Relaxed structures from a DFT study of anatase TiO2 (I41/amd) with Sb on 6.25% of the Ti sites (1.8×10²¹ cm⁻³); periodic array of neutral dopants, at the undoped r2SCAN lattice

They can include metastable forms, forms that only their symmetry keeps from distorting, and reference structures, such as a clean host or a free molecule. Many lattices were held, and may come from another functional.

A doped cell (Ti15SbO32), relaxed in r2SCAN on the undoped crystal's lattice:
{"group": "I-4m2", "cell": {"a": 7.555, "c": 19.16}, "sites": [["O", "4e", 0, 0, 0.104], ["O", "4e", 0, 0, 0.3967], ["O", "4f", 0, 0.5, 0.104], ["O", "4f", 0, 0.5, 0.603], ["O", "8i", 0, 0.2496, 0.0216], ["O", "8i", 0, 0.25, 0.7292], ["O", "8i", 0, 0.25, 0.2293], ["O", "8i", 0, 0.2525, 0.5212], ["O", "16j", 0.2491, 0.2496, 0.8536], ["Sb", "2b", 0, 0, 0.5], ["Ti", "2a", 0, 0, 0], ["Ti", "4f", 0, 0.5, 0.0029], ["Ti", "8h", 0.2478, 0.2522, 0.25], ["Ti", "8i", 0, 0.2479, 0.1252], ["Ti", "8i", 0, 0.2566, 0.6286]]}
